monoclinic Al2Li3NiO6 (C2/m) by MS2 → net spin moment 0.08 μ_B/atom
orthorhombic C3N4Nb5V2 (Imm2), biaxially strained by +1.2% in the (001) plane by PBEsol → density of states N(E) averaged over approximately E_F ± 0.4 eV 0.556 states/eV per atom, E(ε) − E(0) 5.115 meV/atom, average in-plane stress (tensile positive) 6.993 GPa
orthorhombic GeSi3 (Imm2), +1.5% equibiaxial strain in (010), other strain components zero by GFN1-xTB (tight binding) (remark: without LO-TO splitting) → top zone-centre optical mode 413 cm^-1; vs lab value: Si0.75Ge0.25 (diamond-type random alloy, Fd-3m): highest zone-centre phonon = 502 cm⁻¹ (film, 300 K, Raman scattering)
trigonal Mo2N3W (P-3m1) by PET-OMAD-S (machine-learned potential) (remark: without LO-TO splitting) → top zone-centre optical mode 630 cm^-1
monoclinic HgMg2S4Zn (Cm), cell parameters taken from Mg2HgZnSe4 by PBE0@PBE → theoretical E_gap 2.87 eV
trigonal GeSi (P3m1), biaxially strained by +1.2% in the (0001) plane by LAK → theoretical E_gap 1.04 eV; vs lab value: Si0.5Ge0.5 (alloy, amorphous): optical gap = 1.43 eV (film, hydrogenated a-Si,Ge:H, about 50 at.% Ge, magnetron sputtered, Tauc plot)
trigonal Cu2GaInO4 (P-3m1) by PBEsol → enthalpy of formation -1.25 eV per atom
rhombohedral P2PbSi (R3m) by rev-vdW-DF2 → lattice parameter along the a axis 3.759 angstrom, cell length c 25.73 angstrom, D_calc 4.703 g/cc, average nearest-neighbor distance ⟨d_NN⟩ 2.356 angstrom
rhombohedral Pb4Se5Sn (R-3m), biaxially strained by +1% in the (0001) plane by PBEsol → E(ε) − E(0) 1.238 meV/atom, average in-plane stress (tensile positive) 0.724 GPa
β-O2Pb by PW91 → mean atomic volume 15.3 A^3/atom; vs lab value: volume = 13.88 Å³/atom (diffraction)
orthorhombic BrCl2Cs3 (Immm) by PET-OMat-S+D3(BJ) (machine-learned potential) (remark: without LO-TO splitting) → top zone-centre optical mode 115 cm^-1
monoclinic Ge5Si3 (Cm), +4.5% uniaxial deformation along [100], cell otherwise fixed by PBEsol (remark: doubtful) → E(ε) − E(0) 21.07 meV/atom
H2HgGeO4 (Pmc21), on the lattice of H2HgSiO4 by r2SCAN (remark: doubtful: a control may not isolate what it is meant to, or may not be quite as described) → directionally averaged hole effective mass (harmonic mean) 1.743 m_e
orthorhombic GaInNSb (Pmm2) by MACE-MPA-0 (machine-learned potential) (remark: doubtful: it relaxed to a cell whose proportions differ from the given one's by over 8%; without LO-TO splitting) → top zone-centre optical mode 441 cm^-1
trigonal ReS8TiW2 (P3m1) by PBE+D3(BJ) → lattice parameter along the a axis 3.197 angstrom, cell length c 23.70 angstrom, D_calc 6.795 g/cc, average nearest-neighbor distance ⟨d_NN⟩ 2.403 angstrom, shortest Ti–neighbor distance in the first coordination shell 2.389 angstrom, longest Ti–X distance (X = first-shell neighbor) 2.408 angstrom
Ga2AlNAs2 (P3m1), +1.5% biaxial strain in the (0001) plane by PBE → mean atomic volume 19.9 A^3/atom